First-principles data

Task: estimate the DFT (PBE) result for Cs₃TlSn₄ (space group R3m).
Answer: volume per atom 53.3 Å³ per atom

Q: What does DFT (r2SCAN) give for Li6O(PO4)Cl (space group F-43m)?
A: The formation energy is -2.36 eV per atom.

Q: What does DFT (r2SCAN) give for B2 VMn (NSP calculation)?
A: The D_calc is 7.57 g/cm^3, the energy of cohesion is 4.10 eV per atom and the D(E_F) is 0.24 per eV per atom.

Task: estimate the DFT (r2SCAN) result for PaNiOs (space group Imma).
Answer: formation energy -0.40 eV per atom

Task: estimate the r2SCAN+D4 result for (C₂H₆O)₂(Br₂) (space group C2/m).
Answer: magnetic moment 0.00 Bohr magnetons per atom

Task: estimate the r2SCAN+U result for Ni3MnO4 (space group Pm-3m).
Answer: magnetic moment 0.00 Bohr magnetons per atom

Task: estimate the DFT (r2SCAN) result for NaSbTe₂ (space group C2/c).
Answer: formation energy -0.54 eV per atom

Q: What does DFT (r2SCAN) give for ordered Hf₀.₅Ti₀.₅O₂ (space group I4₁/amd)?
A: The magnetic moment is 0.00 Bohr magnetons per atom.

Task: estimate the hybrid DFT (HSE06) result for Ra₂AuP (space group R3̄m).
Answer: calculated lowest direct bandgap 1.04 eV

Q: What does DFT (r2SCAN) give for KIrIn₅ (space group P4/mmm)?
A: The modulus of rigidity is 31 GPa and the Young's modulus of elasticity is 77 GPa.

Q: What does DFT (r2SCAN) give for SrMgSn (space group Pnma)?
A: The volume per atom is 29.6 Å³ per atom.
Measurements on it find a volume of 29.35 Å³/atom (diffraction).

Task: estimate the DFT (r2SCAN) result for Ba₂IrNbO₆ (space group Fm3̄m).
Answer: calculated E_gap 1.70 eV

Q: What does DFT (r2SCAN) give for La₂Ir₂Zn (space group C2/c)?
A: The formation energy is -0.73 eV per atom.

Q: What does PBEsol+DMFT at 600 K, paramagnetic give for CoO (space group P6₃/mmc) (double counting: following, kelvin: 600)?
A: The calculated energy gap of the paramagnetic state from dynamical mean-field theory is 3.3 eV, the largest dynamically screened local magnetic moment along a single axis in the paramagnetic phase (DMFT) is 2.9 μ_B and the largest instantaneous local magnetic moment along one axis from DMFT is 2.89 μ_B.

Task: estimate the DFT (r2SCAN) result for PrScO3 (space group Cmcm).
Answer: formation energy -3.70 eV per atom

Q: What does HSEsol give for CsSbCl₆ (space group F4̄3m)?
A: The magnetic moment is 0.00 Bohr magnetons per atom.

Task: estimate the r2SCAN+rVV10 result for MgAs₂Br₂ (space group P3̄m1).
Answer: calculated E_gap 1.57 eV

Q: What does hybrid DFT (HSE06) give for KSc(CO₃)₂ (space group R3̄m)?
A: The calculated E_gap is 5.06 eV.

Task: estimate the r2SCAN+rVV10 result for LaOSe (space group I4₁/acd).
Answer: volume per atom 20.7 Å³ per atom

Q: What does rev-vdW-DF2 give for RbKO (space group R-3m)?
A: The formation energy is -1.10 eV per atom.

Task: estimate the DFT (r2SCAN) result for Pd₂Sn₃Bi (space group R3m).
Answer: volume per atom 23.7 Å³ per atom

Q: What does r2SCAN+rVV10 give for La₂SeF₄ (space group R3̄m)?
A: The formation energy is -4.07 eV per atom.

Q: What does DFT (r2SCAN) give for YAlB₂O₆ (space group C2/c)?
A: The compression modulus is 225 GPa.

Q: What does DFT (r2SCAN) give for Zr₅Sb₃ (space group P6₃/mcm)?
A: The magnetic moment is 0.17 Bohr magnetons per atom.

Q: What does r2SCAN+U give for CoSiF₆ (space group R3̄)?
A: The volume per atom is 11.1 Å³ per atom.

Q: What does DFT (r2SCAN) give for NbCo₂Be (space group Fm3̄m)?
A: The volume per atom is 11.9 Å³ per atom.

Q: What does DFT (r2SCAN) give for SnSi₄Se₂S₄ (space group I4̄m2)?
A: The D_calc is 2.70 g/cm^3, the E_compound − E_competing phases is 88 meV per atom and the energy of cohesion is 4.01 eV per atom.

Q: What does DFT (r2SCAN) give for LiMg₂Cu₃ (space group Cmmm)?
A: The D_calc is 4.75 g/cm^3, the E_compound − E_competing phases is 100 meV per atom, the energy of cohesion is 2.78 eV per atom and the D(E_F) is 0.30 per eV per atom.

Task: estimate the DFT (r2SCAN) result for Tl3SbS4 (space group I-43m).
Answer: formation energy -0.37 eV per atom

Q: What does DFT (r2SCAN) give for Gd2Hf4O11 (space group C222)?
A: The volume per atom is 12.4 Å³ per atom.

Q: What does r2SCAN+U+rVV10 give for Fe₂OCl₄ (space group Cmc2₁)?
A: The volume per atom is 21.8 Å³ per atom.

Q: What does hybrid DFT (HSE06) give for K₂BC₃N₃ (space group Fdd2)?
A: The calculated lowest direct bandgap is 3.44 eV.